With r2SCAN+rVV10, we obtain for BaCsIn2Ru8Sn5Ta3 (space group Pmmm) an atomic volume of 22.9 Å³ per atom. Calculations on rock salt hafnium monoxide with r²SCAN yield an atomic volume of 11.8 Å³ per atom. With r2SCAN+rVV10, we obtain for Tl8Al4Si2Te3Se11 (space group P1) an atomic volume of 30.1 Å³ per atom. With r²SCAN, we obtain for Ca2Rh2Sn (space group P4/mbm) an atomic volume of 21.5 Å³ per atom. With r²SCAN, we obtain for HfO5Sr2Zn (space group Ima2) an atomic volume of 14.5 Å³ per atom. Calculations on Ge2N2Ti3 (space group P-3m1) with r²SCAN yield an atomic volume of 12.6 Å³ per atom. With r²SCAN, we obtain for Co3SbTe3Se2 (space group P21) an atomic volume of 20.2 Å³ per atom. Calculations on AsS2Te (space group P1) with r2SCAN+rVV10 yield an atomic volume of 29.1 Å³ per atom. With r²SCAN, we obtain for O4TiV2 (space group Fd-3m) an atomic volume of 10.8 Å³ per atom. Experiment gives AgSbO3 (Fd-3m) a volume of 13.44 Å³/atom (298 K, diffraction). With r²SCAN, we obtain for silver antimonate (space group Pnn2) an atomic volume of 13.8 Å³ per atom. With r²SCAN, we obtain for Ca4HPt6Sm6 (space group P-31m) (spin-restricted) an atomic volume of 23.1 Å³ per atom. Calculations on VO2F (space group P21/c) with r2SCAN+rVV10 yield an atomic volume of 12.6 Å³ per atom. With HSE, we obtain for CuGa2O6P (space group C2/c) an atomic volume of 19.1 Å³ per atom. With r2SCAN+rVV10, we obtain for LaRu2Si (space group Pnma) an atomic volume of 17.5 Å³ per atom. With r2SCAN+rVV10, we obtain for chalcopyrite BeGeP2 an atomic volume of 17.4 Å³ per atom. With r2SCAN+rVV10, we obtain for AcBiSc14Te14 (space group Cmcm) an atomic volume of 26.5 Å³ per atom. When MgTe (P63mc) is measured, the volume is 32.42 Å³/atom (diffraction). With r²SCAN, we obtain for magnesium telluride (space group Fm-3m) an atomic volume of 26.3 Å³ per atom. With r²SCAN, we obtain for CaGa2O7Sm2 (space group Cc) an atomic volume of 12.0 Å³ per atom. Calculations on ordered CoSe0.5S1.5 (space group Pm) with r²SCAN yield an atomic volume of 15.2 Å³ per atom. With r2SCAN+U, we obtain for CdFeMg30O32 (space group P4/mmm) an atomic volume of 9.5 Å³ per atom. Calculations on ordered PtSb0.5P1.5 (space group P21) with r2SCAN+rVV10 yield an atomic volume of 17.3 Å³ per atom. With r²SCAN, we obtain for C2HfISc2 (space group P63/mmc) an atomic volume of 16.5 Å³ per atom. With r²SCAN, we obtain for ErPdSb (space group P63mc) an atomic volume of 22.0 Å³ per atom. With GGA-PBEsol, we obtain for Bi2Se (space group P-3m1) an atomic volume of 30.8 Å³ per atom.